DFT results

With r²SCAN+rVV10, we obtain for a (110) slab of BSb (boron antimonide) (F4̄3m, No. 216) (thickness t = 7.5 Å) an IP of 4.95 eV. Calculations on a (100) slab of ordered Cs₀.₅Rb₀.₅O (Imm2, No. 44) (thickness t = 4.2 Å) with PBE+D4 yield an IP of 1.90 eV. Calculations on a 2D sheet of O₈Sn₃V₂ (C2, No. 5) (3L) with rev-vdW-DF2 yield an IP of 5.77 eV. Calculations on a (110) slab of B2 muriate of potash (Pm3̄m, No. 221) (thickness t = 16.3 Å) with DFT-PBE yield an IP of 5.56 eV. In the lab, KCl (Fm-3m) shows an ionisation energy of 8.72 eV (photoelectric threshold). With DFT-PBEsol, we obtain for a 2D sheet of BiSb₅Se₆Te₃ an IP of 5.60 eV. Calculations on the (110) surface of antifluorite Li2Te (Fm-3m) (11.5 Å film) with r²SCAN+D3(BJ) yield an IP of 5.38 eV. With r²SCAN+rVV10, we obtain for a (112̄0) slab of AlAs₃GaIn (P3m1, No. 156) (thickness t = 8.2 Å) an IP of 5.35 eV. Calculations on the (11-20) surface of InBP2 (R3m) (3.7 Å film) with DFT-PBE yield an IP of 5.36 eV. With DFT (LDA), we obtain for a (112̄0) slab of BeS₃SeZn₃ (R3m, No. 160) (thickness t = 7.5 Å) an IP of 6.14 eV. Calculations on a (001) slab of CsI₃ (caesium triiodide) (Pnma, No. 62) (thickness t = 10.1 Å) with DFT-PBEsol yield an IP of 5.90 eV. Calculations on a (001) slab of rutile magnesium difluoride (P4₂/mnm, No. 136) (thickness t = 7.7 Å) with DFT-PBE yield an IP of 7.79 eV. Calculations on a (100) slab of CdCu₂S₄Ti (I4̄2m, No. 121) (thickness t = 13.6 Å) with HSE06+D3(BJ) yield an IP of 6.94 eV. Calculations on a 2D sheet of orthorhombic germanium(II) sulfide (1-layer-thick film) with rev-vdW-DF2 yield an IP of 5.13 eV. When GeS (orthorhombic layered, Pnma) is measured, the ionisation energy is 5.74 eV (XPS). With DFT-PBEsol, we obtain for a (112̄0) slab of ordered Sn₀.₂₅Ge₀.₇₅ (P3m1, No. 156) (8.3-Å-thick slab passivated with hydrogen) an IP of 4.62 eV. Calculations on the (001) surface of CsGaS2-mC16 (C2/c) (11.0 Å film) with vdW-DF-cx yield an IP of 5.28 eV. Calculations on a (010) slab of Pb₄S₅Sn (Immm, No. 71) (thickness t = 8.7 Å) with DFT (r2SCAN) yield an IP of 4.37 eV.